Calculated properties

InSb3Se3Te3 in Cm; PBE+D3(BJ); density 6.417 g/cm³; mean distance to the nearest neighbour 2.863 Å; lattice constant a 19.37 Å; lattice constant b 4.153 Å; lattice constant c 7.143 Å; β of the conventional cell 97.78 °
Pt$_3$Ni$_3$Al$_2$ in Pmmm, +1.6% biaxial strain in the (001) plane; GGA-PBE; net magnetic moment 0.2 μB per atom
Y5GaN6 in P-6m2; GGA-PBEsol; lowest optical phonon at the zone centre (negative if imaginary) 13.37 cm⁻¹
Cd$_3$SiO in Pm-3m; SevenNet-l3i5 (machine-learned potential); formation energy 0.0 eV per atom
Al2NP in P-4m2; LDA; calculated smallest direct gap 1.677 eV
In$_3$GaAl$_3$As$_7$ in R3m; GFN1-xTB (tight binding); volume 24 Å³ per atom
SrPbTi$_2$O$_6$ in P4mm; revPBE; hole mass (harmonic mean over directions) 0.521 m_e
Si$_4$GeCSn$_2$ in Cm, +0.75% biaxial strain in the (001) plane; MACE-MPA-0 (machine-learned potential); energy relative to the unstrained cell 0.904 meV/atom; mean in-plane stress, positive in tension 0.901 GPa
Hg$_2$PbS$_2$Se in I-4m2; PBE+D3(BJ); hole mass (harmonic mean over directions) 0.388 m_e
ScWAs$_2$ in P-6m2, at 7.5 GPa; GGA-PBE; density of states within about 0.2 eV of the Fermi level 0.652 states/eV per atom
BaAu$_2$ in P6/mmm; GGA-PBEsol; mean Fermi velocity 6.768 10⁵ m/s
CsCdClI$_2$ in Pmmm, -0.5% biaxial strain in the (010) plane; GGA-PBE; lattice constant a 4.464 Å; lattice constant b 5.288 Å; lattice constant c 8.217 Å; density 4.575 g/cm³; mean distance to the nearest neighbour 3.080 Å; shortest distance from Cs to its first shell of neighbours 4.013 Å
PtNi$_2$Cu$_4$ in R3m, +2% uniaxial strain along [0001], other dimensions held; GGA-PBE; mean distance to the nearest neighbour 2.561 Å; shortest distance from Cu to its first shell of neighbours 2.540 Å; longest distance from Cu to its first shell of neighbours 2.752 Å
Ta$_2$O$_5$ (tantalum pentoxide) in Cmmm; GGA-PBE; longest distance from Ta to its first shell of neighbours 2.226 Å
Pb$_2$AlNbO$_6$ in Pmm2, +1.5% biaxial strain in the (001) plane; LDA; volume 12 Å³ per atom
TaVMoC$_2$ in R3m; r²SCAN; volume 11 Å³ per atom
SnSi4C5 in I-4m2; MACE-MPA-0 (machine-learned potential); shear modulus (Hill average) 122.8 GPa; Young's modulus (Hill average) 304.5 GPa; elastic constant C11 404.9 GPa; elastic constant C12 29.43 GPa; elastic constant C13 145.4 GPa; elastic constant C33 307.0 GPa
MnTe (manganese telluride), 2D slab; LDA (VWN); density of states within about 0.2 eV of the Fermi level 0.714 states/eV per atom; spin polarisation near the Fermi level 55.90 %; largest spin moment on one atom 1.523 μB
ordered HfS$_{0.4}$Se$_{1.6}$ in P-3m1, -1.5% biaxial strain in the (0001) plane; GGA-PBE (remark: doubtful: the gap is so narrow that the bands may be crossed or inverted); calculated band gap 0.1 eV [experiment: unstrained HfS0.4Se1.6 (alloy, CdI2-type layered hexagonal, P-3m1): band gap 1.35 eV (300 K, optical absorption)]
marcasite-type ruthenium diantimonide; PET-MAD-S 1.6 (machine-learned potential); volume 22 Å³ per atom [experiment: volume 21.05 Å³/atom (diffraction)]
BaSrTi2O6 in Pm; GGA-PBEsol; mean electron effective mass 0.64 electron masses
Fe$_4$Pd in I4/mmm; vdW-DF2; density of states within about 0.2 eV of the Fermi level 0.906 states/eV per atom; spin polarisation near the Fermi level -71.15 %; largest spin moment on one atom 2.834 μB
LiH$_2$OCl in Cmcm; WC; volume 11 Å³ per atom [experiment: volume 11.26 Å³/atom (173 K, diffraction)]
PdNi$_7$ in C2/m; EAM (force field) (remark: without LO-TO splitting); highest zone-center phonon frequency 308 cm⁻¹
Li$_3$SbO$_3$ in I-43m; GGA-PBEsol; density 4.033 g/cm³; mean distance to the nearest neighbour 1.913 Å; lattice constant a 8.562 Å; mean distance from the Li site to its 5 nearest neighbours 2.118 Å
La$_2$ScTaO$_7$ in Cmmm; GGA-PBE; hole mass (harmonic mean over directions) 1.268 m_e
ordered MoS$_{1.5}$Se$_{0.5}$, 2D slab; HSE (remark: doubtful); electron affinity 4.3 eV
LiCuB$_2$C$_2$ in P-3m1; r²SCAN; calculated smallest direct gap 1.248 eV
TiV3O8 in P2/m; rVV10; net magnetic moment 0.2 μB per atom
PtCu$_5$Al$_2$ in R-3m; GGA-PBE; volume 13 Å³ per atom
ordered InTe$_{0.25}$Se$_{0.25}$S$_{0.5}$ in P3m1; PBE+D3(BJ) (remark: without LO-TO splitting); highest zone-center phonon frequency 256 cm⁻¹
MnP-type palladium monosilicide in Pnma; LDA; density of states within about 0.4 eV of the Fermi level 0.286 states/eV per atom